Simulation summary

Q: What does r2SCAN give for copper thiophosphate (space group No. 31)?
A: The atomic volume is 17.1 Å^3/atom.
In experiments on it, the volume is 17.52 Å³/atom (diffraction).

Task: estimate the r2SCAN result for HfAuGa (space group P63mc).
Answer: atomic volume 18.2 Å^3/atom

Q: What does r2SCAN give for MgMnO₄ (space group No. 2)?
A: The atomic volume is 11.8 Å^3/atom.

Task: estimate the r2SCAN result for Cd₃GeAs₂S₂ (space group No. 119).
Answer: atomic volume 25.3 Å^3/atom

Q: What does rev-vdW-DF2 give for TiNb₂WO₁₀ (space group No. 11)?
A: The atomic volume is 13.7 Å^3/atom.

Q: What does r2SCAN+rVV10 give for YZrGe₂ (space group No. 31)?
A: The atomic volume is 20.5 Å^3/atom.

Q: What does OFR2 give for NiPd₃Sb₄ (space group No. 10)?
A: The atomic volume is 19.4 Å^3/atom.

Q: What does r2SCAN give for KBaScWO6 (space group P4/nmm)?
A: The atomic volume is 13.3 Å^3/atom.

Q: What does r2SCAN give for CuAu₃Al₂ (space group No. 26)?
A: The atomic volume is 15.6 Å^3/atom.

Task: estimate the r2SCAN result for gamma2-Mn₅Al₈.
Answer: atomic volume 14.5 Å^3/atom

Q: What does PBEsol give for VMoAl₃Si (space group No. 7)?
A: The atomic volume is 14.3 Å^3/atom.

Task: estimate the r2SCAN result for BiInTe₂ (space group No. 227).
Answer: atomic volume 33.6 Å^3/atom

Task: estimate the r2SCAN result for Ba₅Mg₁₉Ge₁₂ (space group No. 189).
Answer: atomic volume 23.5 Å^3/atom

Q: What does r2SCAN give for Lu₄Cu₃Ag (space group No. 229)?
A: The atomic volume is 19.9 Å^3/atom.

Task: estimate the r2SCAN+rVV10 result for YAg₅Te₄ (space group No. 2).
Answer: atomic volume 26.2 Å^3/atom

Q: What does r2SCAN+rVV10 give for Zn₂TeS (space group No. 122)?
A: The atomic volume is 23.4 Å^3/atom.

Q: What does r2SCAN give for MgTaAl2 (space group P4/mmm)?
A: The atomic volume is 17.6 Å^3/atom.

Task: estimate the r2SCANh result for AgRhSe₂ (space group No. 160).
Answer: atomic volume 20.7 Å^3/atom

Task: estimate the r2SCAN result for Ir₃Sb₂Te₉ (space group No. 63).
Answer: atomic volume 30.3 Å^3/atom

Q: What does r2SCAN+rVV10 give for Li2Sn4B9N9Se8 (space group P3m1)?
A: The atomic volume is 16.1 Å^3/atom.

Task: estimate the r2SCAN result for Al2VO4 (space group Imma).
Answer: atomic volume 9.6 Å^3/atom

Q: What does r2SCAN give for BiCuO₂ (space group No. 12)?
A: The atomic volume is 17.3 Å^3/atom.

Q: What does r2SCAN give for Zr11C8 (space group C2/m)?
A: The atomic volume is 16.4 Å^3/atom.

Q: What does r2SCAN+rVV10 give for Na₂NbI₆ (space group No. 148)?
A: The atomic volume is 36.5 Å^3/atom.

Q: What does r2SCAN+rVV10 give for K4MgBr6 (space group R-3c)?
A: The atomic volume is 31.6 Å^3/atom.

Task: estimate the r2SCANh result for Tb₂MgZrO₆ (space group No. 14).
Answer: atomic volume 12.2 Å^3/atom

Task: estimate the HSE06 result for Bi₂MgO₄ (space group No. 130) (no spin).
Answer: atomic volume 15.8 Å^3/atom

Task: estimate the r2SCAN result for Li₂Mg₂SiTeS₄ (space group No. 44).
Answer: atomic volume 22.6 Å^3/atom

Q: What does r2SCAN give for SrCa₂AlO₄F (space group No. 140)?
A: The atomic volume is 12.6 Å^3/atom.

Q: What does r2SCAN give for RbLiHfO₃ (space group No. 15)?
A: The atomic volume is 15.0 Å^3/atom.

Q: What does r2SCAN give for PrB4 (space group P4/mbm)?
A: The atomic volume is 11.0 Å^3/atom.

Q: What does r2SCAN+D4 give for Al(NH₃)PO₄ (space group No. 143)?
A: The atomic volume is 11.5 Å^3/atom.